{"compound": "cubic O2Sn", "space_group": "P213, #198", "observed": "O2Sn (P42/mnm): band gap 3.54 eV", "method": "r2SCAN+D3(BJ)", "calculated smallest direct gap [eV]": 2.757}
{"compound": "CdAs2", "space_group": "I4122", "system": "+2% biaxial strain in the (001) plane, other dimensions held", "method": "B3LYP", "calculated smallest direct gap [eV]": 1.684}
{"compound": "wurtzite MgTe", "system": "+1% [1-100] uniaxial strain", "observed": "unstrained MgTe (β, wurtzite, P63mc): band gap 3.49 eV (direct)", "method": "HSE06@PBE", "calculated smallest direct gap [eV]": 3.245}
{"compound": "tetragonal ordered Ba0.5Sr0.5Ti0.5Hf0.5O3", "space_group": "I-4, #82", "system": "-2% (110) biaxial strain", "method": "HSE", "calculated smallest direct gap [eV]": 4.164}
{"compound": "monoclinic AlCd3GaO8Sn", "space_group": "Cm, #8", "method": "HSE06@PBE", "calculated smallest direct gap [eV]": 2.127}
{"compound": "monoclinic BiSbSe3", "space_group": "C2/m, #12", "method": "r2SCAN+D3(BJ)", "calculated smallest direct gap [eV]": 0.749}
{"compound": "SnGeS2", "system": "sheet, on the lattice of SnGeSe2", "method": "PBE0@PBE", "calculated smallest direct gap [eV]": 2.861}
{"compound": "orthorhombic AlAs2Ga2P", "space_group": "Imm2, #44", "system": "-1.2% [001] uniaxial strain", "method": "DFT-LDA", "calculated smallest direct gap [eV]": 1.345}
{"compound": "W3MoSe8", "space_group": "Pmm2", "system": "+0.8% uniaxial strain along [100]", "method": "HSE06@PBE", "calculated smallest direct gap [eV]": 1.567}
{"compound": "wurtzite InP", "space_group": "P63mc, #186", "observed": "InP (P63mc): band gap 1.42 eV (nanostructure, 300 K, photoluminescence)", "method": "DFT-LDA", "calculated smallest direct gap [eV]": 0.288}
{"compound": "monoclinic ordered Ge0.25Si0.75O2", "space_group": "P2/m, #10", "method": "PBE0@PBE", "calculated smallest direct gap [eV]": 6.272}
{"compound": "wurtzite-derived N2SiZn", "system": "-2% [001] uniaxial strain", "method": "HSE", "calculated smallest direct gap [eV]": 5.258}
{"compound": "14H-CSi", "space_group": "P3m1, #156", "observed": "CSi (cubic, F-43m): smallest direct gap 6.0 eV (300 K)", "method": "PBE0@PBE", "calculated smallest direct gap [eV]": 4.624}
{"compound": "monoclinic AlLa2LuO6", "space_group": "C2/m, #12", "system": "+1.6% [001] uniaxial strain", "method": "TPSS", "calculated smallest direct gap [eV]": 3.971}
{"compound": "Bi3AlO6", "space_group": "R3", "system": "-1.5% biaxial strain in the (0001) plane", "method": "WC", "calculated smallest direct gap [eV]": 2.587}
{"compound": "YSi2NbO8", "space_group": "I-4m2", "method": "HSE", "calculated smallest direct gap [eV]": 4.250}